First-principles data

## Al5Ru3 in C2/m, fixed Ni3Al5 cell
DFT-PBEsol results
calculated band gap Eg: 0.00 eV

## CuNi3S4 in P-43m
hybrid DFT (HSE06) results
calculated band gap Eg: 0.00 eV

## B-O5Ta2
TPSS results
calculated band gap Eg: 3.27 eV
lab value: O5Ta2 (phase not stated): band gap 3.9 eV

## Fe3Pt in Cmmm, on the lattice of Fe3Ni
PBEsol+DMFT results
calculated band gap Eg: 0.00 eV

## SnGe3Te4 in Pmmm
B3LYP results
calculated band gap Eg: 0.42 eV

## Re5Ni in P4/mmm
WC results
calculated band gap Eg: 0.00 eV

## Lu2ZnNi2 in Immm, -1.5% uniaxial strain along [100]
HISS results
calculated band gap Eg: 0.00 eV

## AgCo3NbNi in R3m, under 6 GPa pressure
OFR2 results
calculated band gap Eg: 0.00 eV

## AlSnTa4 in I422, fixed Ta4AlGe cell
vdW-DF3-opt2 results
calculated band gap Eg: 0.00 eV

## 1T-NbS2
DFT (r2SCAN) results
calculated band gap Eg: 0.00 eV
lab value: NbS2 (P63/mmc): band gap 0 eV (a metal, no gap)

## As2BaTi in Cmcm
hybrid DFT (HSE06) results
calculated band gap Eg: 0.00 eV

## GeNi2 in P4/nmm, -2% equibiaxial strain in (001)
MS0 results
calculated band gap Eg: 0.00 eV

## beta-Mg2O7V2, +1% [010] uniaxial strain
DFT (LDA) results
calculated band gap Eg: 2.93 eV

## AlPd6Ta in P4/mmm
HSE12s results
calculated band gap Eg: 0.00 eV

## AgCuPS4 in I-4, +0.75% equibiaxial strain in (001)
DFT (r2SCAN) results
calculated band gap Eg: 0.00 eV

## Cd2La5Sn in I4/mcm, -3.6% equibiaxial strain in (001)
DFT-PBEsol results
calculated band gap Eg: 0.00 eV